First-principles data

With DFT (r2SCAN), we obtain for BeZnGe2As4 (space group I-42m) a bulk modulus B_0 of 74 GPa.
Calculations on the (120) surface plane of tetragonal Be4Te5Zn (space group #82) with r²SCAN+rVV10 yield an ionization energy of 5.5 eV.
With time-dependent r²SCAN, we obtain for hexagonal BW (space group #194) an energy loss at the strongest EEL peak by time-dependent density functional theory of 26.3 eV.
With r²SCAN+rVV10, we obtain for rhombohedral F9Ge4O3 (space group #146) a magnetization M of 0.0 Bohr magnetons per atom.
Calculations on orthorhombic AlNOZn (space group #33) with r²SCANh yield a mean atomic volume of 11 A^3/atom.
Calculations on YS2 (space group C2/m) with PBEsol, with HSE06's band energies yield a percentage of hole resistivity due to acoustic phonon scattering (rounded to the nearest 5%) of 10 %, a hole momentum relaxation time of 9 fs, a hole mobility μ_h along the most favorable axis, calculated with full matrix elements of 23 cm²/(V s), a magnitude of the Seebeck coefficient at a hole concentration of 10¹⁸ cm⁻³ in that model of 550 μV/K, a hole DOS effective mass from the HSE06 band structure of 2.89 mₑ and a weighted hole mobility μ(m*_DOS/m_e)^(3/2) of 62 cm²/(V s).
Calculations on rhombohedral AsHgSb (space group #160) with r²SCAN+rVV10, with independent particles yield a k_film(193 nm) of 2.05 and a refractive index n of the film at 193 nm of 0.85.
Calculations on GaCrVO4Cl (space group P-1) with hybrid DFT (HSE06) yield a phonon mean-free-path at a normalised accumulated thermal conductivity of 0.5 at 300 K (Peierls–Boltzmann equation, HSE06) of 51.3 nm and a relative contribution of four-phonon processes to the scattering of heat-carrying modes at 300 K, from the Boltzmann transport equation with HSE06 of 4.2 %.
Calculations on orthorhombic N6WZr3 (space group #36) with hybrid DFT (HSE06) yield a computed band gap of 2.6 eV.
Calculations on cubic B4C31Si28 (space group #215) with DD-RSH-CAM yield a computed band gap of 1.5 eV.
Calculations on rhombohedral Ga2MoN4 (space group #148) with DFT (r2SCAN) yield an ion-clamped dielectric constant (r²SCAN) of 6.05.
Calculations on the (130) surface plane of orthorhombic HfOTi2 (space group #65) with DFT (r2SCAN) yield an E_surf of 2.3 J/m2.
Calculations on tetragonal KMg2Na3S8Si2 (space group #89) with r²SCAN+rVV10 yield a calculated density of 2.33 g/cm3 and a cohesive energy per atom of 3.89 eV/atom.
Calculations on orthorhombic BiO4Ta (space group #52) with r²SCANh yield a mean atomic volume of 14 A^3/atom. In the lab, it shows a volume of 13.72 Å³/atom (diffraction).
Calculations on monoclinic Ge4Sc9Si12W11 (space group #6) with DFT (r2SCAN) yield a modulus of rigidity of 108 GPa and a tensile modulus of 268 GPa.
Calculations on Hf2O (space group P42/mnm) with DFT (r2SCAN) yield a mean atomic volume of 15 A^3/atom.
Calculations on rhombohedral MgS4Sb2 (space group #166) with DFT (r2SCAN) yield a high-frequency dielectric constant ε_∞ of 10.38.
With DFT (r2SCAN), we obtain for Ti6NbCN6 (space group R3m) (spin-orbit: if heavy) a r2SCAN logarithmically averaged phonon energy ħω_log, with the spin-orbit coupling correction if any of 31.1 meV, a clean-limit London penetration depth (r2SCAN, with any spin-orbit correction) of 43 nm, a ξ_0 (clean limit, r2SCAN + any SOC correction) of 28 nm, a superconducting gap variation across the Fermi surface (r2SCAN, SOC-corrected where applicable) of 32 % and a product λ⟨ω²⟩ of EPC constant and mean square phonon frequency in r2SCAN, with any SOC correction of 1348 meV².
Calculations on trigonal Ge2InTe (space group #164) (carriers: both) with HSE06 with spin-orbit coupling where it matters, at 300 K yield a conduction-band DOS effective mass from HSE06 of 0.14 mₑ and a hole density-of-states effective mass (HSE06) of 0.82 mₑ.
With hybrid DFT (HSE06), we obtain for GaAl(H2S)BrCl5·H2O (space group P21) a computed band gap of 5.5 eV.
Calculations on Pd7Zn8 (space group Immm) (spin-orbit: if heavy) with DFT (r2SCAN) yield a phonon-limited resistivity along the most conductive direction at 300 K of 4.08 μΩ-cm, a ρ_max/ρ_min over crystal directions of 2.11, a r2SCAN Ziman electron-phonon resistivity at 77 K, SOC-corrected where applicable of 1.10 μΩ-cm, a d ln ρ_e-ph/dT at T = 300 K (r2SCAN, SOC-corrected where applicable) of 0.351 % per K, a Drude relaxation time at 300 K (r2SCAN, with any spin-orbit correction) of 18.8 fs and a r²SCAN intraband plasma frequency with spin-orbit coupling correction, if any of 6.63 eV.
Calculations on Cu3VSe4 (space group P-43m) (temperature: 300, bands: hse06, carriers: electrons, doping: 19) with phonons at Γ and the response to a field (r²SCAN) yield a static dielectric constant used in AMSET of 8.2 and an effective polar phonon energy of 23 meV.
With r²SCAN+U, we obtain for Li3UF6 (space group P4/nmm) a bulk modulus B_0 of 77 GPa.
With r²SCAN+rVV10, we obtain for tetragonal PbS4Sr3 (space group #139) a calculated density of 4.60 g/cm3, a formation energy with respect to competing phases of 1 meV atom⁻¹ and a cohesive energy per atom of 4.69 eV/atom.
With r²SCAN+rVV10, we obtain for rhombohedral Al3CaF12NO2 (space group #166) a mean atomic volume of 14 A^3/atom.
Calculations on the (11-22) surface of Tc5Si3 (space group P63/mcm) with DFT (r2SCAN) yield a WF of 4.6 eV.
Calculations on the (0001) surface plane of rhombohedral As2Cl2Zn (space group #166) with r²SCAN+rVV10 yield an E_surf of 0.1 J/m2.
Calculations on triclinic O12PbSnTi2W2 (space group #1) with DFT (r2SCAN) yield a computed band gap of 1.9 eV.
Calculations on trigonal CrLaO6Te (space group #163) with Boltzmann equation in r²SCAN+U (remark: without scattering by spins) yield a ratio of κ_ph along the most conductive direction to that along the least conductive (300 K, Boltzmann equation, r²SCAN+U) of 1.37, a lattice thermal conductivity along the least conductive direction at 300 K (BTE, r2SCAN+U) of 6.27 W/(m·K) and an isotropically averaged lattice contribution to the thermal conductivity at 300 K (DFT+U, r2SCAN functional) of 7.80 W/(m·K).
Calculations on Re2OsN (space group P-6m2) with a learned potential, on a structure that the potential relaxed and DFT didn't yield an equilibrium volume V_0 from ML force field relaxation only (no DFT relaxation) of 12.00 A^3/atom, an energy of formation ΔE_f from a machine-learned interatomic potential at the geometry optimized with that potential rather than DFT of 0.062 eV/atom and a ML-potential decomposition energy (negative if stable, structure relaxed by the potential and not by DFT) of 129 meV atom⁻¹.
Calculations on trigonal H6Th2Y (space group #164) with DFT (PBEsol) yield a mean atomic volume of 13 A^3/atom.
Calculations on the (110) surface plane of tetragonal Au2Na4O (space group #139) with DFT (r2SCAN) yield a WF of 2.1 eV.